Computed values

| Crystal | Symmetry | System | Functional | Remark | Result | measured |
|---|---|---|---|---|---|---|
| Ta$_3$MoZn$_8$ | P3m1, #156 | neutral Zn vacancy (site 2 of 4), 36-atom cell | r²SCAN | - | average nearest-neighbor outward relaxation at the defect site -0.148 angstrom; greatest distance moved by any host atom 0.158 angstrom | - |
| Th2S3-type Ti$_2$O$_3$ | - | - | GW (G₀W₀@r²SCAN) | - | calculated largest spacing between adjacent energy levels near the Fermi level 1.614 eV; calculated HOMO-LUMO energy gap ΔE$_{HL}$ 0.692 eV | Ti2O3 (corundum): band gap 0.1 eV (approximate, low-temperature semiconducting phase) |
| Ge4TeSe3 | R-3m | - | rVV10 | - | bulk modulus B 29 GPa | Ge4TeSe3 (alloy, P63mc): bulk modulus 20 GPa (synchrotron powder XRD in a diamond anvil cell) |
| Ir$_4$Rh (10$\bar{1}$1) surface | R$\bar{3}$m, #166 | 9.3 Å film | PET-OMat-S (machine-learned potential) | - | surface energy σ 2.77 J/m^2 | - |
| Ga$_8$N | I4/mmm, #139 | - | GGA-PBEsol | - | mean atomic volume 16.5 Å^3/atom | - |
| LuAg4 | I4/m | (101) surface, 10.5 Å film | vdW-DF | - | electron work function 4.04 eV | - |
| W4Rh5Zn | P4/mmm | (110) surface, 7.8 Å film | r²SCAN | doubtful | D(E) averaged from about 0.2 eV below to about 0.2 eV above E$_F$ 0.918 states/eV per atom | - |
| alpha-Ta$_2$C | P$\bar{3}$m1, #164 | substitutional Ni on the Ta site, 1 in 18 | r²SCAN | - | substitutional energy 2.76 eV | - |
| Ba$_2$InO$_4$ (001) surface | I4/mmm, #139 | 19.8 Å film | r²SCAN | - | D(E) averaged from about 0.2 eV below to about 0.2 eV above E$_F$ 1.111 states/eV per atom | - |
| tetragonal SrTiO$_3$ | - | substitutional Pb on the Sr site, 1 in 8 | r²SCAN+rVV10 | - | substitutional energy 4.71 eV | - |
| Ga$_4$BP$_4$Sb | - | film, in (11$\bar{2}$0) orientation,, about 8 Å thick (on the ordered crystal's own axes) | r²SCAN | - | calculated band gap 0.65 eV | - |
| Au$_8$Ga$_2$Sb | C2/m, #12 | - | r²SCAN | - | bulk modulus B 84 GPa | - |
| BaGe$_6$ | P2$_1$/m, #11 | neutral interstitial B, 28-atom cell | r²SCAN | - | greatest distance moved by any host atom 0.876 angstrom | - |
| rutile VO$_2$ | P4$_2$/mnm, #136 | - | r²SCAN | - | D(E) averaged from about 0.4 eV below to about 0.4 eV above E$_F$ 0.462 states/eV per atom; spin polarization around the Fermi energy 99.58 %; largest atomic spin magnetic moment 0.960 μ_B | - |
| Na$_2$Cu$_2$ZrS$_4$ (001) surface | C2/m, #12 | 13.0 Å film | vdW-DF-cx | doubtful: the gap is so narrow that the bands may be crossed or inverted | calculated band gap 0.09 eV | - |
| YPd$_2$Al$_3$ | P6/mmm, #191 | - | GGA-PBEsol | - | D(E) averaged from about 0.4 eV below to about 0.4 eV above E$_F$ 0.419 states/eV per atom | - |